DFT results

crystal; symmetry; system; experimental value; method; remark; result
Zr4Zn3Al; P4/mmm; neutral B interstitial, 32-atom cell; -; optB88-vdW; -; density of states within about 0.4 eV of the Fermi energy 0.665 states/eV per atom
Mn5Si3-type Zr5Si3; P63/mcm; Pt substituting for Si, 1 in 12; -; DFT-HSE06; -; ΔE_sub 0.57 eV
ZrTiSi2Te2; P4mm; -; -; DFT-PBEsol; -; cell volume per atom 19.6 Å3/atom
γ-Nb4N3; I4/mmm; cobalt atom occupying a niobium lattice site (CoNb) (4-fold site), 5% Co; -; DFT-HSE06; doubtful: the cell isn't fully relaxed; "density of states within about 0.4 eV of the Fermi energy 0.299 states/eV per atom; spin polarization near the Fermi level -3.05 %; total spin magnetic moment of the cell 1.885 μ_B; highest spin moment of any atom 2.005 μ_B"
CaAgGe2; Pnma; (110) surface, 9.2 Å film; -; r2SCAN+SOC; doubtful; density of states within about 0.2 eV of the Fermi energy 0.300 states/eV per atom
V6CrGe; Pm-3; neutral Ge-on-Cr antisite, 32-atom cell, from the pure elements; -; DFT-HSE06; doubtful: it includes the strain energy of another functional's geometry; E_f -3.04 eV
AgBS2; -; (100) film, about 13 Å thick (on the ordered crystal's own axes), with Se for the outermost S; -; DFT-HSE06; -; calculated Eg 2.24 eV
monoclinic Ba2GaSnAs(100); P21/m; 15.0 Å film; -; DFT (LDA); -; electron work function 2.59 eV
hexagonal YHBrI; P63mc; isolated sheet, 3 layers; -; rVV10; -; energy of cleavage 0.31 J/m2
TiPtGe2; Pmc21; (110) surface, 8.9 Å film; -; r2SCAN+rVV10; doubtful: the cells may differ in a second way, such as a distortion that only some of them made, so their differences needn't come from the stated change; electron work function 4.53 eV
La3Bi2Se; -; (10-10) surface slab, about 12 Å thick (on the ordered crystal's own axes), with Sb for the outermost Bi; -; optPBE-vdW; -; density of states within about 0.2 eV of the Fermi energy 0.804 states/eV per atom
triclinic Hf2Nb2C3; P-1; neutral carbon-site vacancy (VC) (next to 3 Hf and 3 Nb), 35-atom cell; -; DFT-r2SCAN; -; "average outward breathing displacement of the defect's nearest neighbours 0.061 angstrom; maximum change in position of a host atom 0.108 angstrom"
chalcopyrite BeGeN2(110); -; 5.9 Å film; -; r2SCAN+SOC; -; electron affinity 3.67 eV
hexagonal YCu2Zn3; P6/mmm; gold atom occupying a copper lattice site (AuCu), 1 in 12; -; DFT-r2SCAN; -; density of states within about 0.4 eV of the Fermi energy 0.433 states/eV per atom
hexagonal Zr2TiNbN4(11-20); P-6m2; 6.1 Å film; -; DFT-HSE06; doubtful: it includes the strain energy of another functional's geometry; surface energy per unit area 2.39 J/m2
orthorhombic CaMgTi4O8; Amm2; -; -; DFT-r2SCAN; -; "ρ_calc 4.452 g/cc; average distance from each atom to its closest neighbor 2.036 angstrom; cell parameter a 9.995 angstrom; b-axis length 2.968 angstrom; c-axis length 9.652 angstrom; Ca–neighbour distance averaged over the 6 closest atoms 2.334 angstrom"
CdI2-type hafnium diselenide; -; rhenium atom occupying a hafnium lattice site (ReHf), 1 in 18; -; DFT (LDA); doubtful; "total spin magnetic moment of the cell 0.000 μ_B; highest spin moment of any atom 0.000 μ_B"
rhombohedral Sn2Te3; R-3m; isolated sheet, 1 layer; -; DFT (LDA); doubtful; energy of cleavage 0.29 J/m2
NaNiO2; P21/c; (010) surface, 6.0 Å film; -; DFT-HSE06; -; E_vac − E_VBM 5.09 eV
tetragonal ScV2(101); I4/mmm; 9.0 Å film; -; rev-vdW-DF2; doubtful: it includes the strain energy of another functional's geometry; surface energy per unit area 2.02 J/m2
tetragonal Ba5InGa2; I4/mcm; -; -; OFR2; -; density of states within about 0.4 eV of the Fermi energy 1.112 states/eV per atom
triclinic BaMg9Al3; P-1; neutral aluminum-site vacancy (VAl) (next to 2 Al and 8 Mg), 26-atom cell, from the pure elements; -; PET-OMAD-S (machine-learned potential); -; E_f 0.82 eV
Ta2WSe4Te2; P3m1; P substituting for Te (site 1 of 2), 1 in 8; -; rVV10; -; ΔE_sub 0.11 eV
monoclinic Cd5InHg2Zn4S12; Cm; close pair; -; vdW-DF-cx; doubtful; calculated largest energy gap near the Fermi level 0.397 eV
MgO; P3m1; -; MgO (Fm-3m): band gap = 7.8 eV; DFT-HSE06; -; "calculated largest energy gap near the Fermi level 5.220 eV; calculated energy gap between occupied and unoccupied states 5.220 eV"
Ni2Zr2Ge3; Cmcm; (010) surface, 8.5 Å film; -; N12; doubtful: it includes the strain energy of another functional's geometry; surface energy per unit area 1.14 J/m2
LiNbO3-type zinc metatitanate; R3c; molybdenum atom occupying a zinc lattice site (MoZn), 1 in 8; -; mBEEF; doubtful: it includes the strain energy of another functional's geometry; ΔE_sub 1.22 eV
CoNi2Se4; C2/m; (001) surface, 10.6 Å film; -; HSEsol; -; electron work function 5.33 eV
rhombohedral Ti3GaO6; R3; -; -; MACE-MPA-0 (machine-learned potential); -; K0 200 GPa
YNi2CuGa4; R-3m; (11-20) surface, 4.1 Å film; -; DFT-PBEsol; -; density of states within about 0.2 eV of the Fermi energy 0.646 states/eV per atom
NiAs-type PtSn; P63/mmc; chromium atom occupying a tin lattice site (CrSn), 1 in 16; -; r2SCAN+rVV10; -; ΔE_sub 1.33 eV
CdI2-type titanium ditelluride; -; isolated sheet, 3 layers; -; rev-vdW-DF2; -; density of states within about 0.2 eV of the Fermi energy 0.496 states/eV per atom